DFT results

La₂MgIrO₆ (P2₁/c, no. 14) by r²SCAN → largest atom-resolved magnetic moment 0.45 Bohr magnetons; vs experiment: ordered moment 0.6 μB (for Ir, new refinement of earlier neutron powder data)